DFT results

* RbNa2Sc3Se6 (space group Cm, No. 8): DFT (PBEsol) computed minimum direct band gap 1.835 eV
* Rb2AgRhH6 (space group P-3m1, No. 164): hybrid DFT (HSE06) computed electronic band gap 3.39 eV
* TiNbSiC (space group P-3m1, No. 164): DFT (r2SCAN) phonon-induced electrical resistivity parallel to the basal plane at 300 K 18.03 μΩ-cm, 300 K lattice-scattering resistivity along c 42.66 μΩ-cm, e-ph coupling constant 0.433, electronic mean free path at T = 300 K 6.371 nm
* Sr2ZnO3 (space group Pnma, No. 62): DFT (r2SCAN) (remark: without LO-TO splitting) highest phonon wavenumber at q = 0 (without LO–TO splitting) 530 1/cm
* Ga3AsSb2 (space group P3m1, No. 156): DFT (PBEsol) density of states within about 0.2 eV of the Fermi energy 0.040 states/eV per atom, G_VRH 32.95 GPa, E_Hill 82.69 GPa, elastic stiffness coefficient c11 104.2 GPa, elastic stiffness coefficient c12 34.53 GPa, elastic stiffness coefficient c13 28.46 GPa
* ordered ZnS0.25Te0.75 (space group P3m1, No. 156): PET-MAD-S 1.6 (machine-learned potential) volume per atom 26.2 A^3/atom
* Sn4ZnPbS2Te4 (space group Cm): PET-OMat-S (machine-learned potential) formation energy from the elements -0.35 eV/atom
* Sr2HfS4 (space group I4/mmm, No. 139): DFT (r2SCAN) (remark: doubtful) electron effective mass 0.27 m_e
* BaAg2F8 (space group I422): DFT (PBEsol) volume per atom 17.7 A^3/atom
* LaSn3P4 (space group Pm-3m, No. 221): PET-OMAD-S (machine-learned potential) Debye temperature from elastic constants 231.2 K
* Al5P2AsN2 (space group I-4m2, No. 119): LDA (VWN) computed minimum direct band gap 1.620 eV
* Y2Ni2Te (space group P-6m2, No. 187): HSEsol+SOC lowest zone-centre optic mode frequency (negative when imaginary) 46.42 1/cm
* LaCo2Al (space group R-3m, No. 166): PET-OMat-S (machine-learned potential) formation energy from the elements -0.30 eV/atom
* ordered Sn0.5Si0.5O2 (space group P-421m, No. 113): DFT (PBEsol) (remark: without LO-TO splitting) highest phonon wavenumber at q = 0 (without LO–TO splitting) 841 1/cm
* MgZn2Ge3As6 (space group C2): DFT (r2SCAN) formation energy from the elements -0.23 eV/atom
* PbZn3SSe3 (space group Cm, No. 8), in the HgZn3SSe3 lattice: hybrid DFT (HSE06) computed electronic band gap 1.40 eV
* Sc2ZrIn (space group Pmmm, No. 47): hybrid DFT (HSE06) computed electronic band gap 0.00 eV
* CdS (cadmium sulfide) (space group R3m, No. 160), (0001) biaxial strain, ε = +2.25%: DFT (PBEsol) E(ε) − E(0) 7.367 meV/atom, average in-plane normal stress (+ tensile, − compressive) 2.094 GPa
* CuSn2Sb (space group R-3m, No. 166): DFT (LDA) density of states within about 0.2 eV of the Fermi energy 0.466 states/eV per atom, ⟨vF⟩ 9.767 10⁵ m/s
* Ti3S2Se4 (space group P-3m1, No. 164): r2SCAN+rVV10 density ρ 4.581 g/cm^3, average nearest-neighbor distance ⟨dNN⟩ 2.506 Å, lattice parameter a 3.495 Å, lattice parameter c 17.94 Å, mean bond length between the Ti site and its 6 nearest neighbours 2.506 Å
* Cs2SrPbCl6 (space group Fm-3m): hybrid DFT (HSE06) computed electronic band gap 5.31 eV
* K3Tl2InI6 (space group Cm, No. 8): DD-r2SCANH computed electronic band gap 4.23 eV
* Y2TaNbO8 (space group P2, No. 3): HSEsol+SOC computed electronic band gap 5.22 eV
* SrZrO3 (space group Pnma): DFT (r2SCAN) volume per atom 13.9 A^3/atom; vs experiment: volume 13.79 Å³/atom (diffraction)
* AgInSb (space group Ima2): DFT (PBEsol) density of states within about 0.2 eV of the Fermi energy 0.419 states/eV per atom, G_VRH 13.71 GPa, E_Hill 38.62 GPa, free-carrier plasma energy averaged over all directions 6.103 eV, orientationally averaged ρλ figure of merit 12.26 10⁻¹⁶ Ω m², ν (Hill average) 0.408
* HfNb2N (space group P4/nmm, No. 129), (001) biaxial strain, ε = +2%: DFT (r2SCAN) (remark: doubtful: the average over energy may be far from the value at the Fermi level itself, and can even change the other way) density of states within about 0.2 eV of the Fermi energy 0.653 states/eV per atom
* Fr2MnI2Cl4 (space group I4/mmm, No. 139), (001) biaxial strain, ε = +1%: HSEsol volume per atom 33.6 A^3/atom
* BaScCuTe3 (space group P21/m, No. 11): DFT (PBEsol) (remark: without LO-TO splitting) highest phonon wavenumber at q = 0 (without LO–TO splitting) 232 1/cm
* IrNi2Cu (space group P4/mmm, No. 123): DFT (r2SCAN) lattice parameter a 2.618 Å, lattice parameter c 6.839 Å, density ρ 13.22 g/cm^3, average nearest-neighbor distance ⟨dNN⟩ 2.505 Å, avg. distance from Ir to its 12 NNs 2.573 Å
* MoAs2 (molybdenum diarsenide) (space group C2/m, No. 12), +3% [001] uniaxial strain: hybrid DFT (HSE06) volume per atom 16.8 A^3/atom; vs experiment: unstrained MoAs2 (C2): volume 16.77 Å³/atom (diffraction)
* TiRhCu (space group C2/c, No. 15): HISS (remark: without LO-TO splitting) highest phonon wavenumber at q = 0 (without LO–TO splitting) 288 1/cm
* Rb4HCl2Br (space group P2/m, No. 10), -1% [100] uniaxial strain: DFT (r2SCAN) (remark: without LO-TO splitting) highest phonon wavenumber at q = 0 (without LO–TO splitting) 446 1/cm